Calculated properties

compound; space group; case; measured; functional; longitudinal speed of sound in a polycrystal [km/s]; transverse speed of sound in a polycrystal [km/s]; elastic Debye temperature [K]
rhombohedral MgGeN₂ (magnesium germanium nitride); R3̄m, No. 166; biaxially strained by -1.5% in the (0001) plane; -; DFT (PBEsol); 8.899; 5.459; 855.4
cubic zirconium nitride; -; under an applied pressure of 10 GPa; ZrN (Fm-3m) at ambient pressure: Debye temperature 515 K (calorimetric, heat capacity); PET-OMAD-S (machine-learned potential); 7.894; 4.380; 646.5
2H-SiC; P63mc; -; "SiC (3C, F-43m): Debye temperature 1200 K; SiC (phase not stated): longitudinal speed of sound 11.6 km/s, transverse speed of sound 7.27 km/s"; DFT (PBEsol); 12.07; 7.573; 1140
tetragonal HgMgS₂; P4̄m2, No. 115; biaxially strained by +1% in the (001) plane; -; DFT (PBEsol); 3.970; 1.823; 212.1